Simulation summary

Calculations on TaMoS4 in P-6m2 (at 0.5 GPa) with r2SCAN+D3(BJ)-ATM yield a volume of 18.7 Å³/atom.
Calculations on tetragonal Al5PtW2 in P4/mmm, tetragonal with PBEsol yield a volume of 15.0 Å³/atom.
Experimentally, SnO2 (P42/mnm) has a volume of 11.92 Å³/atom (diffraction). Calculations on SnO2 in C2/c with rigid-ion Morse (force field) yield a volume of 16.8 Å³/atom.
Experimentally, unstrained Zn2V2O7 (C2/m) has a volume of 12.71 Å³/atom (diffraction). Calculations on thortveitite-type zinc pyrovanadate (-2.4% uniaxial strain parallel to [100]) with MACE-MPA-0+D3(BJ) (machine-learned potential) yield a volume of 12.4 Å³/atom.
With PBE, we obtain for cubic CdPdLi2 in Fm-3m, cubic a volume of 15.5 Å³/atom.
With PBE, we obtain for monoclinic Nb2CN in C2/m, monoclinic (-3% (001) biaxial strain) a volume of 10.6 Å³/atom.
Calculations on tetragonal VNiSr2O6 in P4/mmm, tetragonal with PBEsol yield a volume of 10.9 Å³/atom.
Calculations on wurtzite AlP in P63mc (+3% uniaxial strain along [11-20]) with LDA yield a volume of 20.3 Å³/atom.